How well do first-principles methods describe YbCuBi (P63mc)?

Lattice constant a. In the lab it is 4.582 Å (single crystal, 193 K, single-crystal X-ray diffraction). Calculations give 4.608 Å with DFT-r2SCAN.

Lattice constant c. Measurements give 7.857 Å (powder XRD), 7.811 Å (single crystal, 193 K, single-crystal X-ray diffraction) and 7.86 Å (single crystal, 295 K, single-crystal X-ray diffraction). Calculations give 7.543 Å with DFT-r2SCAN.